DFT (PBEsol) run on CuAgBr₂ [R3m], -2% uniaxial strain along [0001] finished: volume = 25.1 Å³/atom
DFT (PBE) run on LuCo₂SnGe [I4mm] finished: volume = 17.3 Å³/atom
DFT-LDA run on 2H-tin disulfide, -0.8% biaxial strain in the (0001) plane finished: volume = 21.4 Å³/atom
SCAN run on HfTaNb2N4 [P2/m], at 5 GPa finished: volume = 10.7 Å³/atom
DFT (PBE) run on RbScF₄ [P4/mbm] finished: volume = 17.8 Å³/atom
DFT (PBEsol) run on TiMoRe₂ [Fm3̄m], -1% biaxial strain in the (110) plane finished: volume = 14.6 Å³/atom
DFT (PBE) run on wurtzite magnesium oxide [P6₃mc] finished: volume = 12.2 Å³/atom; vs experiment: MgO (Fm-3m): volume = 9.33 Å³/atom (diffraction)
r2SCAN meta-GGA run on ZnCdIn4Se8 [C2], -1% uniaxial strain along [001] finished: volume = 28.3 Å³/atom